When LaYH2Cl4 (P-6m2) is calculated with r²SCAN+rVV10, the heat of formation is -2.11 eV/atom.

We ran r2SCAN on Ni7SbP2 (I4/mmm) and found that its g(EF) is 0.62 per eV per atom.

When Ba2SnTeS5 (Cmc21) is calculated with r²SCAN+rVV10, the minimum Te–S interatomic distance is 2.41 Å, the minimum Sn–S interatomic distance is 2.44 Å and the minimum Ba–S interatomic distance is 3.18 Å.

We ran r²SCAN+U on CsTi3Si2O(PO4)6 (C2/c) and found that its electron mass parallel to the b-axis is 11 m_0 and its electron effective mass along a is 12 m_0.

We ran r²SCAN+rVV10 shifted to the HSE06 gap on CdBeTe2 (Pna2_1) and found that its long-wavelength limit of the optical refractive index n∞ is 2.66, its ion-clamped dielectric constant is 7.09, its refractive index n (λ = 589 nm) is 2.88, its static electronic birefringence is 0.052, its Δn(589 nm) is 0.074 and its direct optical absorption onset E_onset at 1 μm⁻¹ is 2.89 eV.

When Ba2Y2Ge4O13 (C2/c) is calculated with r²SCAN shifted to the HSE06 gap, the direct optical absorption onset E_onset at 1 μm⁻¹ is 5.66 eV, the calculated blueshift of the absorption onset from the bandgap is 0.16 eV, the direct optical absorption onset E_onset at 10 μm⁻¹ is 6.60 eV, the α at 589 nm (direct transitions only) is 0.00 per μm and the maximum theoretical PV efficiency for a 0.5-micrometer-thick absorber (direct absorption only) is 0.0 %.

We ran r2SCAN on SrYS2 (P4/mmm) and found that its reflectance (λ = 450 nm) is 4 %, its reflectance (λ = 550 nm) is 11 %, its reflectance (λ = 633 nm) is 41 % and its reflectance (λ = 650 nm) is 46 %.

When CmH2At (R-3m) is calculated with HSE06, the calculated direct gap Eg^dir is 2.91 eV and the calculated band gap with SOC is 1.96 eV.

We ran r2SCAN on Mg4VPt15 (P4/mmm) and found that its magnetic moment is 0.00 μ_B/atom.

We ran r2SCAN on YScP (I4/mmm) and found that its per-atom electron population of the occupied Y(4d) states is 2.2, its band center ε_4d − EF of occupied Y states is -2.24 eV, its per-atom electron population of the occupied Sc(3d) states is 2.0, its band center ε_3d − EF of occupied Sc states is -1.63 eV, its per-atom electron population of the occupied P(3p) states is 4.0 and its band center ε_3p − EF of occupied P states is -3.64 eV.

In experiments on ZrO2 (monoclinic, P21/c), the smallest direct gap is 5.3 eV (electron energy loss spectroscopy). In experiments on ZrO2 (phase not stated), the band gap is 5.8 eV. We ran HSE06 on ZrO2 (Pnma) and found that its calculated direct gap Eg^dir is 5.80 eV and its calculated band gap with SOC is 5.80 eV.

When LiBrO3 (P21) is calculated with HSE06, the calculated direct gap Eg^dir is 6.60 eV and the calculated band gap with SOC is 6.41 eV.

We ran r²SCAN+rVV10 shifted to the HSE06 gap on Tl2AuAsBr6 (P1) and found that its calculated blueshift of the absorption onset from the bandgap is 0.63 eV, its direct optical absorption onset E_onset at 10 μm⁻¹ is 3.43 eV, its α at 589 nm (direct transitions only) is 0.00 per μm and its maximum theoretical PV efficiency for a 0.5-micrometer-thick absorber (direct absorption only) is 4.8 %.

When La6Ag2AuC (P21/c) is calculated with r2SCAN, the mean net atomic charge of La from Bader analysis is 1.15 e, the mean net atomic charge of Ag from Bader analysis is -1.61 e, the mean net atomic charge of Au from Bader analysis is -1.62 e and the mean net atomic charge of C from Bader analysis is -2.08 e.

When KTl3Br6 (P2_1/c) is calculated with r²SCAN+rVV10, the mean energy of the filled bromine 4p states measured from the valence band edge is -1.43 eV.

When AgBiSnSe3 (P2_1/m) is calculated with r²SCAN shifted to the HSE06 gap + SOC, the calculated blueshift of the absorption onset from the bandgap is 0.10 eV, the direct optical absorption onset E_onset at 10 μm⁻¹ is 1.33 eV, the α at 589 nm (direct transitions only) is 54 per μm and the maximum theoretical PV efficiency for a 0.5-micrometer-thick absorber (direct absorption only) is 27.8 %.